Computed values

When orthorhombic Ga6P5As (space group C222) is calculated with GFN1-xTB (tight binding), the average volume per atom is 22.7 Å³/atom.
When orthorhombic iron digermanide (FeGe2) (space group Fmmm) (+3% shear strain between [100] and [001]) is calculated with GGA-PBEsol, the mean density of states in a window of roughly ±0.4 eV centred on E_F is 0.466 states/eV per atom, the highest spin magnetic moment among all atomic sites is 1.284 Bohr magnetons and the shear stress is 2.154 GPa. As measured, unstrained FeGe2 (I4/mcm) has an ordered moment of 1 μB (for Fe, 4.2 K, approximate).
When rocksalt tin antimonide (+2% uniaxial strain along [111], other dimensions held) is calculated with GGA-PBE (remark: doubtful: the k-mesh, or the interpolation on it, may be too coarse), the mean density of states in a window of roughly ±0.2 eV centred on E_F is 0.488 states/eV per atom and the average electron speed at the Fermi level is 12.86 10⁵ m/s.
When B19 IrW is calculated with SevenNet-l3i5 (machine-learned potential), the average volume per atom is 15.2 Å³/atom. Measurements on it find a volume of 14.78 Å³/atom (diffraction).
When orthorhombic NiPdPtMn (space group Pmmm) (+3.6% shear strain between [001] and [100]) is calculated with PW91, the mean density of states in a window of roughly ±0.2 eV centred on E_F is 0.883 states/eV per atom, the average electron speed at the Fermi level is 3.435 10⁵ m/s, the degree of spin polarisation around E_F is -20.60 %, the highest spin magnetic moment among all atomic sites is 3.855 Bohr magnetons, the E_strain is 6.213 meV per atom and the shear stress is 3.882 GPa.
When Ti3Nb2CN4 (space group R3m) is calculated with PET-OMAD-S (machine-learned potential) (remark: without LO-TO splitting), the top zone-centre optical mode is 681 cm^-1.
We ran GGA-PBE on FeB-type TiSi (space group Pnma) (-2.4% biaxial strain in the (100) plane) and found that its a-axis length is 6.686 Å, its cell parameter along the b axis is 3.563 Å, its lattice constant c is 4.890 Å, its mass density is 4.330 g/cc, its mean nearest-neighbour (NN) spacing is 2.448 Å and its minimum first-shell distance around Si is 2.374 Å. Measurements on TiSi (Pnma) find a = 6.55, b = 3.64, c = 4.99 Å (published cell of synthetic TiSi, on the paper's own axes). Measurements on unstrained TiSi (orthorhombic, Pnma) find a density of 4.24 g/cm³.
We ran LDA on corundum-type diindium trioxide (space group R-3c) (+3% shear strain between [1-100] and [0001]) and found that its E_strain is 2.193 meV per atom and its shear stress is 1.844 GPa.
When trigonal Re2Se3Te (space group P3m1) is calculated with PBE+D3(BJ), the DOS at the Fermi level is 0.819 states/eV per atom, the degree of spin polarisation around E_F is 22.95 % and the highest spin magnetic moment among all atomic sites is 0.262 Bohr magnetons.
When orthorhombic Cd3Au2Ni3 (space group Pmmm) is calculated with GGA-PBE, the d_max from Ni to its first coordination shell is 2.944 Å.
We ran PET-OMat-S (machine-learned potential) on tetragonal ZnMgO2 (space group P4/mmm) (-1.5% uniaxial strain along [100]) and found that its E_strain is 1.711 meV per atom and its σ_uniaxial (tensile > 0) is -3.713 GPa.
When 3C-SiC (space group F-43m) (+1.5% biaxial strain in the (001) plane) is calculated with EDIP (force field), the softest optical mode frequency at q = 0 (negative if unstable) is 1072 cm^-1.